Calculated properties

Crystal  Space group  System  Method  Remark  Result  expt.
ZrHfS<sub>2</sub>Se<sub>2</sub>  P3m1, No. 156  -  PET-OMAD-S (machine-learned potential)  doubtful: it includes the strain energy of another functional's geometry  energy relative to the ordered Cm structure -0.144 meV per atom  -
monoclinic Sc2SSeTe  Pm, #6  -  DFT (LDA)  doubtful: the gap is so narrow that the bands may be inverted  conduction-band effective mass 0.40 m0  -
UAl<sub>2</sub> (uranium dialuminide)  Fd-3m, No. 227  uniaxially strained by +3% along [001], zero transverse strain  TM  -  magnetization M 0.89 Bohr magnetons per atom  -
orthorhombic beryllium silicon nitride  Pna2<sub>1</sub>, No. 33  biaxially strained by -0.5% in the (010) plane  DD-r²SCANH  -  calculated minimum direct band gap 7.624 eV  -
Nb<sub>2</sub>La<sub>2</sub>C<sub>3</sub>  C2/m, No. 12  -  PET-OMat-S (machine-learned potential)  -  bulk elastic modulus 111 GPa  -
C<sub>10</sub>H<sub>12</sub>N<sub>2</sub>  P2<sub>1</sub>/c, No. 14  pressurized to 2 GPa  GW (G₀W₀@r²SCAN)  -  calculated minimum direct band gap 6.147 eV  -
VBa<sub>2</sub>O<sub>4</sub>  I4/mmm, No. 139  -  DFT-HSE06  -  min. optical phonon freq. at Γ (imag. as negative) -103.3 1/cm  -
CoIr<sub>2</sub>W  Ama2, No. 40  -  HSE12s  -  D(E) averaged from about 0.2 eV below to about 0.2 eV above E<sub>F</sub> 0.366 states/eV per atom; spin polarisation in the vicinity of the Fermi level 4.43 %; largest local magnetic moment (spin contribution) 2.359 μB  -
V<sub>3</sub>Se<sub>4</sub>Te<sub>2</sub>  P3m1, No. 156  -  r²SCAN+D3(BJ)  -  formation energy -0.65 eV/atom  -
AgPdZr  I4mm, No. 107  -  rSCAN  -  mean atomic volume 17.9 Å^3/atom  -
MoAu5  P2/m  +1.6% biaxial strain in the (001) plane, other dimensions held  DFT-r2SCAN  -  D(E) averaged from about 0.4 eV below to about 0.4 eV above E<sub>F</sub> 0.471 states/eV per atom; largest local magnetic moment (spin contribution) 2.385 μB  -
HgF (dimercury difluoride)  F-43m, No. 216  -  rev-vdW-DF2  -  formation energy -0.87 eV/atom  Hg2F2 (I4/mmm): formation enthalpy -485.34 kJ/mol, or -1.2576 eV/atom (298 K)
BiCsSSe  R3m, No. 160  biaxially strained by -0.8% in the (0001) plane  DFT (LDA)  -  mean atomic volume 30.2 Å^3/atom  -
Cu<sub>2</sub>Ti  Cmcm, No. 63  -  PET-OMat-S (machine-learned potential)  -  mean atomic volume 13.5 Å^3/atom  -
AuNCO  Pm, No. 6  in the AgNCO lattice  rev-vdW-DF2  -  calculated energy gap 0.24 eV  -
hcp Ar  P63/mmc  -  HSEsol  doubtful: it includes the strain energy of another functional's geometry  structural energy difference ΔE relative to the fcc phase 0.14 meV per atom  -
PbF<sub>4</sub> (lead(IV) fluoride)  I-43m, No. 217  pressurized to 2 GPa  M11  -  calculated energy gap 6.59 eV  -
BiSc<sub>4</sub>Se<sub>3</sub>  I4/mmm, No. 139  -  BEEF-vdW  -  mean atomic volume 22.8 Å^3/atom  -
N-diniobium pentoxide  C2/m, No. 12  -  DFT-PBEsol  -  min. optical phonon freq. at Γ (imag. as negative) -50.13 1/cm  -
FePd2  Pnma  -  DFT-r2SCAN  -  magnetization M 1.34 Bohr magnetons per atom  -
Ti<sub>3</sub>SiC  Cmcm, No. 63  -  DFT-PBEsol  without LO-TO splitting  ω<sub>max</sub>(Γ) 642 1/cm  -
NiIr<sub>8</sub>  I4/mmm, No. 139  -  DFT-PBEsol  -  D(E) averaged from about 0.2 eV below to about 0.2 eV above E<sub>F</sub> 1.062 states/eV per atom; G<sub>H</sub> 209.8 GPa; E<sub>VRH</sub> 528.6 GPa; elastic stiffness c11 667.3 GPa; elastic stiffness c12 181.9 GPa; elastic stiffness c13 251.2 GPa  -
SnAu<sub>3</sub>  Fm-3m, No. 225  -  DFT-PBEsol  -  min. optical phonon freq. at Γ (imag. as negative) 79.46 1/cm  -
UCoGa5  P4/mmm  -  DFT-r2SCAN  -  unit-cell parameter a 4.202 Å; lattice constant c 6.628 Å; ρ 9.160 g/cm^3; average nearest-neighbor distance ⟨d<sub>NN</sub>⟩ 2.592 Å  a = 4.236, c = 6.728 Å, density 8.88 g/cm³ (HoGa5Co type, single crystal, X-ray density, X-ray diffraction)
ordered W<sub>1.5</sub>Mo<sub>1.5</sub>Pt  P-4m2, No. 115  (001)-plane biaxial strain: +2.4%, cell clamped out of plane  DFT-r2SCAN  -  calculated energy gap 0.00 eV  -
NbHfS<sub>2</sub>Te<sub>2</sub>  P3m1, No. 156  -  vdW-DF  -  D(E) averaged from about 0.2 eV below to about 0.2 eV above E<sub>F</sub> 0.615 states/eV per atom  -
Al<sub>3</sub>CuAg<sub>2</sub>Mo<sub>2</sub>  P4mm, No. 99  -  BEEF-vdW  -  mean atomic volume 15.7 Å^3/atom  -
Cr2NiPt5  I4/mmm  -  PET-OMat-S (machine-learned potential)  without LO-TO splitting  ω<sub>max</sub>(Γ) 223 1/cm  -
BaRhSbO6  P-31c  on the lattice of BaRhBiO6  DFT-r2SCAN  -  largest local magnetic moment (spin contribution) 1.103 μB  -
Mg4Rh2IrAu  R-3m  -  DFT (LDA)  doubtful: it includes the strain energy of another functional's geometry  formation energy -0.47 eV/atom  -
CaAlBSnO6  R3  -  PET-OMat-S (machine-learned potential)  -  G<sub>H</sub> 29.84 GPa; E<sub>VRH</sub> 81.11 GPa; elastic stiffness c11 184.7 GPa; elastic stiffness c12 110.8 GPa; elastic stiffness c13 53.72 GPa; elastic stiffness c33 112.0 GPa  -
PtFeTaTi  F-43m, No. 216  -  DFT-r2SCAN  -  Debye temperature derived from elastic moduli 267.3 K  -